Computed values

Calculations on B4AsPN2 [P-42m] with DFT-PBEsol yield a bulk modulus K of 219 GPa.
With DFT-r2SCAN, we obtain for CuO [P42/mmc] a density of states N(E) averaged over approximately E_F ± 0.2 eV of 0.551 states/eV per atom and an average Fermi velocity of 2.978 10⁵ m/s.
Calculations on ordered HfTa0.5Nb0.5C2 [C2/m] (shear strain of +2.25% between the [010] and [100] directions) with DFT-r2SCAN yield a density of states N(E) averaged over approximately E_F ± 0.4 eV of 0.277 states/eV per atom, an E_strain of 4.114 meV per atom and a shear stress of 5.013 GPa.
Calculations on Sr6Ru2ZnO12 [C2/m] with DFT-PBE yield a distance from ruthenium to the closest atom in its first coordination shell of 1.901 Å and a first-shell Ru bond distance (max.) of 2.063 Å.
With DFT-PBEsol, we obtain for Sn3Si4Ge7 [R3m] (R3m-ordered, unlike-pair fraction 43%) a calculated energy band gap of 0.00 eV.
With DFT-PBEsol, we obtain for V7Fe6 [R-3m] (on the lattice of Ta7Fe6) (remark: doubtful) a density of states N(E) averaged over approximately E_F ± 0.4 eV of 1.361 states/eV per atom, a spin polarization around the Fermi energy of 2.14 % and a maximum local spin moment of 1.642 μB.
Calculations on a sheet of BiSbSeTe2 with DFT-HSE06 (remark: doubtful) yield a CBM depth below vacuum of 4.24 eV.
Calculations on Cs2NaLuCl6 [Fm-3m] (with the lattice vectors of Cs2NaLaCl6) with DFT-PBE (remark: without LO-TO splitting) yield a top zone-centre optical mode of 254 1/cm.
With rVV10, we obtain for ordered CaSn0.5Ge0.5F4 [P4mm] (under 1 GPa) a calculated smallest valence-to-conduction band gap at the same k-point of 3.696 eV.
Calculations on CaZn3O4 [I-42m] (uniaxial [100] strain of +1%, laterally clamped) with DFT-r2SCAN yield a mean nearest-neighbour distance of 2.017 Å, a distance from zinc to the closest atom in its first coordination shell of 1.981 Å and a first-shell Zn bond distance (max.) of 2.000 Å.
With PET-OMAD-S (machine-learned potential), we obtain for LaPt5 [P6/mmm] (uniaxial [1-100] strain of +1.6%, laterally clamped) an E_strain of 3.651 meV per atom and a uniaxial stress (tension positive) of 3.839 GPa.
When ZnS (P63mc) is measured, the density is 4.09 g/cm³ (wurtzite 2H, X-ray density) and a = 3.811, c = 6.234 Å (wurtzite, artificial material, X-ray diffraction). With DFT-PBE, we obtain for wurtzite ZnS [P63mc] a density ρ of 4.005 g/cm^3, a mean nearest-neighbour distance of 2.357 Å, a lattice parameter a of 3.846 Å, a unit cell dimension c of 6.307 Å and a mean distance between the sulfur site and the 4 closest atoms of 2.359 Å.
With DFT-r2SCAN, we obtain for CdBe4S5 [R3m] a density ρ of 3.132 g/cm^3, a mean nearest-neighbour distance of 2.136 Å, a lattice parameter a of 3.553 Å, a unit cell dimension c of 44.92 Å and a mean distance between the beryllium site and the 4 closest atoms of 2.146 Å.
As measured, PbSe (Fm-3m) has a smallest direct gap of 0.29 eV (rocksalt, 300 K, direct). Calculations on rock-salt PbSe with GW (G0W0 from LDA) yield a calculated smallest valence-to-conduction band gap at the same k-point of 0.519 eV.
Calculations on Zr3SnO8 [Pm-3m] with AM05 yield a calculated energy band gap of 0.42 eV.
When InS (Pnnm) is measured, the highest zone-centre phonon is 317.6 cm⁻¹ (single crystal, 300 K, Raman scattering). Calculations on InS [R3m] with PET-OMat-S+D3(BJ) (machine-learned potential) (remark: without LO-TO splitting) yield a top zone-centre optical mode of 287 1/cm.